Calculated properties

Compound  Symmetry  Method  Remark  Result  expt.
orthorhombic Zn3CdS4  No. 38  HISS+SOC  -  calculated lowest direct band-gap energy E_dir 3.495 eV  Cd0.25Zn0.75S (alloy, P63mc): band gap = 3.2 eV (film, optical absorption)
hexagonal Rb2CdZnAs2  No. 187  r2SCAN  -  E_form -0.52 eV/atom  -
monoclinic Ru2Ti2CN  No. 6  WC  doubtful: it includes the strain energy of another functional's geometry  E_form -0.68 eV/atom  -
rhombohedral Na3Sc2AlSb3H3  No. 146  r2SCAN  doubtful  ε∞ (isotropic average) 9.032; n∞ (orientational average) 3.005  -
cubic BeO  No. 216  MVS  -  calculated energy band gap 7.91 eV  BeO (adamantine): band gap = 10.5 eV (300 K)
tetragonal Zn4Sb2IBr  No. 82  HSE06  -  calculated lowest direct band-gap energy E_dir 1.916 eV  -
rhombohedral Sn3Ge4  No. 166  BEEF-vdW  doubtful: it includes the strain energy of another functional's geometry  E_form 0.05 eV/atom  -
cubic TiSiO4  No. 216  rigid-ion Morse (force field)  without LO-TO splitting  highest optical phonon frequency at Γ 1057 1/cm  -